Simulation summary

When K3TaS2Se2 (space group Fmm2, no. 42) is calculated with DFT (PBEsol), the CBM effective mass is 1.13 mₑ.
We ran revTPSS on MgCd3Te4 (space group R3m, no. 160) (remark: doubtful: it includes the strain energy of another functional's geometry) and found that its formation enthalpy is -0.5 eV per atom.
When VAl (space group Pmma, no. 51) is calculated with DFT (PBEsol), the average DOS within approximately ±0.2 eV of the Fermi level is 0.876 states/eV per atom, the average Fermi velocity is 2.471 10⁵ m/s and the relative total energy (Cmmm phase taken as zero) is 18.07 meV per atom.
When Sr2PdSe (space group R-3m, no. 166) (constrained to the Ba2PdSe lattice) is calculated with HSE06 hybrid DFT, the calculated band gap is 1.0 eV.
We ran DD-RSH-CAM on Al5As4Sb (space group I-4, no. 82) (-0.8% [001] uniaxial strain) and found that its calculated minimum direct band gap is 2.434 eV.
When CaF2-type platinum dialuminide (+1.2% [111] uniaxial strain) is calculated with MEAM (force field), the volume is 18 A^3/atom. In the lab, unstrained PtAl2 (Fm-3m) shows a volume of 17.20 Å³/atom (diffraction).
When HfTiTa6Si4 (space group Amm2) is calculated with DFT (PBEsol), the speed of sound (longitudinal, polycrystalline) is 5.508 km/s, the isotropic aggregate V_S is 3.193 km/s and the Θ_D (elastic) is 419.0 K.
When orthorhombic barium titanate (applied [100]–[001] shear of +3.38%) is calculated with rigid-ion Morse (force field) (remark: doubtful), the elastic strain energy is 5.970 meV per atom and the shear stress component is 4.414 GPa.
When BiSb3STe5 (space group Pm, no. 6) (+1.2% [001] uniaxial strain) is calculated with rev-vdW-DF2, the elastic strain energy is 0.350 meV per atom and the σ_uniaxial (tensile > 0) is 0.277 GPa.
When Zn7S2Se3Te2 (space group R3m, no. 160) is calculated with PET-OMAD-S (machine-learned potential) (remark: without LO-TO splitting), the maximum zone-center phonon frequency (no LO-TO splitting) is 324 1/cm.
When Pb2Sn2S3Se (space group R-3m, no. 166) (-1.5% [0001] uniaxial strain) is calculated with DFT (PBEsol), the volume is 25 A^3/atom.
We ran optB88-vdW on AlAsGeSe (space group P3m1, no. 156) and found that its lowest q = 0 optical phonon frequency ν_opt (minus sign if imaginary) is 59.43 1/cm.
When GeSiO4 (space group Cmmm, no. 65) is calculated with PET-OMAD-S+D3(BJ) (machine-learned potential), the lowest q = 0 optical phonon frequency ν_opt (minus sign if imaginary) is 160.0 1/cm, the orientation-averaged phonon thermal conductivity at 300 K is 55.06 W/(m·K) and the average κ_L at 300 K (isotopically pure) is 57.97 W/(m·K).
When ScMoV4 (space group F-43m, no. 216) is calculated with r2SCAN meta-GGA (remark: without LO-TO splitting), the maximum zone-center phonon frequency (no LO-TO splitting) is 308 1/cm.
When Li2ZrGeN2O2 (space group Pmm2, no. 25) is calculated with r2SCAN meta-GGA, the mass density is 4.904 g/cm³, the mean distance to the closest neighbouring atom is 2.049 angstrom, the length of lattice vector a is 3.091 angstrom, the b-axis length is 4.104 angstrom, the c lattice constant is 6.347 angstrom and the Ge–neighbour distance averaged over the 6 closest atoms is 2.042 angstrom.
We ran DFT (PBEsol) on MnFePtGa (space group F-43m, no. 216) and found that its elastic stiffness c12 is 198.7 GPa, its elastic stiffness c44 is 122.3 GPa, its largest local magnetic moment (spin contribution) is 2.983 Bohr magnetons and its VRH Poisson's ratio is 0.364.
When MgCuZn (space group Pm) is calculated with PET-MAD-S 1.6 (machine-learned potential) (remark: doubtful), the arithmetic mean of the Voigt and Reuss shear moduli is 30.35 GPa, the Young's modulus E in the Hill approximation is 80.67 GPa, the VRH Poisson's ratio is 0.329, the speed of sound (longitudinal, polycrystalline) is 4.552 km/s, the isotropic aggregate V_S is 2.299 km/s and the Θ_D (elastic) is 312.8 K.
We ran HSE06 hybrid DFT on KIrSe2 (space group R3m) (remark: without LO-TO splitting) and found that its maximum zone-center phonon frequency (no LO-TO splitting) is 227 1/cm.
We ran RPA@r2SCAN on trigonal lithium hexafluorozirconate and found that its formation enthalpy is -3.6 eV per atom.
When Heusler Co2FeSn is calculated with DFT (PBEsol), the Θ_D (elastic) is 342.5 K.
When CdHg2Zn2Se5 (space group R3m) is calculated with SevenNet-l3i5 (machine-learned potential) (remark: without LO-TO splitting), the maximum zone-center phonon frequency (no LO-TO splitting) is 197 1/cm.
We ran DFT (PBEsol) on InTiZnGa (space group Pmmm) and found that its formation enthalpy is -0.3 eV per atom.
When BaAg2ZnSn (space group Imm2, no. 44) is calculated with DFT (PBEsol), the lowest q = 0 optical phonon frequency ν_opt (minus sign if imaginary) is 51.38 1/cm.
We ran HSE06 hybrid DFT on BeZnSnSiAs4 (space group I-4, no. 82) and found that its mass density is 4.913 g/cm³, its mean distance to the closest neighbouring atom is 2.368 angstrom, its length of lattice vector a is 5.583 angstrom, its c lattice constant is 11.29 angstrom, its Be–neighbour distance averaged over the 4 closest atoms is 2.305 angstrom and its Zn–neighbour distance averaged over the 4 closest atoms is 2.445 angstrom.
When Ta3Nb3As3Sb2P (space group C2, no. 5) (external pressure of 6 GPa) is calculated with r2SCAN meta-GGA (remark: without LO-TO splitting), the maximum zone-center phonon frequency (no LO-TO splitting) is 369 1/cm.
We ran DFT (PBEsol) on ScAlWO6 (space group P-31c, no. 163) and found that its volume is 10 A^3/atom.
When SrNi2Cu3 (space group P6/mmm, no. 191) is calculated with BLYP (remark: doubtful), the average DOS within approximately ±0.2 eV of the Fermi level is 0.576 states/eV per atom.
We ran PET-OMat-S+D3(BJ) (machine-learned potential) on Rh2Bi2SeS (space group P21, no. 4) and found that its incompressibility is 118 GPa.
When LaFeGe3 (space group I4mm) is calculated with SevenNet-0 (machine-learned potential), the lowest q = 0 optical phonon frequency ν_opt (minus sign if imaginary) is 79.33 1/cm.
When KNa4CuO2Se (space group P4/mmm, no. 123) is calculated with DFT (PBEsol), the Θ_D (elastic) is 303.4 K.
When NaZr2SbTe2 (space group R-3m, no. 166) is calculated with BEEF-vdW, the formation enthalpy is -0.8 eV per atom.
When MgLaAu2Zn2 (space group P-3m1, no. 164) is calculated with DFT (PBEsol), the incompressibility is 86 GPa.